Calculated properties

1. cobalt aluminum silicide (CoAlSi) [I4/mmm]: r2SCAN total magnetic moment per atom 0.04 Bohr magnetons per atom
2. iron dioxide [I-4]: r2SCAN+U formation enthalpy -0.94 eV per atom
3. lithium silver oxide (Li5AgO3) [R-3m]: PBE total magnetic moment per atom 0.03 Bohr magnetons per atom
4. titanium mercury boride (TiHgB) [P6_3/mmc]: r2SCAN density 10.14 g/cc, decomposition energy (negative if stable) 5 meV atom⁻¹, E_coh per atom 4.37 eV per atom, Fermi-level density of states 0.31 per eV per atom
5. palladium platinum iodide (PdPt2I6) [P-1], no spin: r2SCAN+rVV10 atomic volume 32.2 Å3/atom
6. lutetium silver fluoride (LuAgF4) [P2_1/m]: HSE06 calculated band gap E_g 4.42 eV
7. copper beryllium aluminum selenide (CuBe2AlSe4) [P222_1]: HSE06 total magnetic moment per atom 0.00 Bohr magnetons per atom
8. sodium trisilicate [C2/c], compare: mixture: PBEsol PBEsol equilibrium volume 10.20 Å3/atom, PBEsol formation enthalpy ΔH_f at 0 K -2.593 eV per atom
9. RbIn2SbO6 [P1]: r2SCAN decomposition energy (negative if stable) 32 meV atom⁻¹
10. M-type LuTaO4 [C2/c]: r2SCANh calculated band gap E_g 5.53 eV
11. Fe8Co7Cu [Pm-3m]: r2SCAN density 8.35 g/cc, decomposition energy (negative if stable) 41 meV atom⁻¹, E_coh per atom 4.80 eV per atom, Fermi-level density of states 0.32 per eV per atom
12. hexagonal close-packed rhenium, no spin: r2SCAN density 21.04 g/cc, E_coh per atom 7.54 eV per atom, Fermi-level density of states 0.71 per eV per atom; vs experiment: Re (P63/mmc): density = 21.02 g/cm³ (at STP), cohesive energy = 8.1 eV per atom (sublimation energy)
13. Cs2SnI3Br3 [Pmn2_1]: r2SCAN+rVV10 total magnetic moment per atom 0.00 Bohr magnetons per atom
14. potassium platinum hydride (K2PtH4) [P4/mmm]: HSE06 calculated band gap E_g 2.29 eV
15. Na3Cu2V3F22 [P-1]: r2SCAN+U+rVV10 total magnetic moment per atom 0.00 Bohr magnetons per atom
16. Mg4Te3S [I-42m]: HSEsol atomic volume 30.0 Å3/atom
17. lutetium yttrium chloride (LuYCl6) [C2]: r2SCAN0 formation enthalpy -2.66 eV per atom
18. sodium bismuth oxide (Na3BiO3) [R-3]: PBE density 3.78 g/cc, decomposition energy (negative if stable) 77 meV atom⁻¹, E_coh per atom 3.50 eV per atom
19. PTeO3F3 [P4_1]: r2SCAN formation enthalpy -2.14 eV per atom
20. CoF [Fm-3m], double counting: following, kelvin: 600: PBEsol+DMFT at 600 K magnetic-ion character at the poorer band edge in DMFT, set to 0 if gapless or if a wide band determines the gap 0.0 %
21. lithium silver fluoride (Li2AgF6) [P2_1/c]: r2SCAN (remark: the magnetic order is undecided) maximum on-site magnetic moment 0.39 μB, saturation magnetization 0.12 T, energy of the lowest non-ferromagnetic order relative to the ferromagnetic state 0.5 meV per magnetic atom
22. cesium molybdenum chloride (Cs2MoCl4) [P4/mmm]: HSE06 formation enthalpy -1.63 eV per atom
23. barium copper gold oxide (BaCuAuO4) [C2/m]: r2SCAN total magnetic moment per atom 0.00 Bohr magnetons per atom
24. nickel iron sulfide (Ni2FeS3) [R-3]: r2SCAN atomic volume 14.4 Å3/atom
25. dithionitronium hexafluoroarsenate [C2/m]: r2SCAN+D4 calculated direct band gap 2.69 eV
26. V2O5 [I213], no spin: r2SCAN density 2.20 g/cc, E_coh per atom 5.77 eV per atom; vs experiment: V2O5 (Pmmn): density = 3.357 g/cm³, cohesive energy = 5.6292 eV per atom (0 K)
27. Bi2AlS2Cl5 [P-1]: PBE total magnetic moment per atom 0.00 Bohr magnetons per atom
28. LiGaSi2O6 [C2], temperature: 800: PET-MAD mean linear thermal expansion coefficient from 300 to 800 K by molecular dynamics with a universal interatomic potential -0.6 ppm/°C, axial CTE anisotropy α_max − α_min (300–800 K, universal MLIP MD) 9.5 ppm/°C
29. manganese iron tungsten oxide (Mn2FeWO6) [P1]: r2SCAN+U atomic volume 11.3 Å3/atom
30. CuBS2 [P3m1]: HSE06 calculated direct band gap 1.33 eV; vs experiment: CuBS2 (I-42d): optical gap = 3.61 eV (at an unstated temperature, by diffuse reflectance, on a powder)
31. cobalt dioxide [I4/m]: r2SCAN total magnetic moment per atom 0.00 Bohr magnetons per atom
32. WMnB [P4/mbm], no spin: r2SCAN atomic volume 10.5 Å3/atom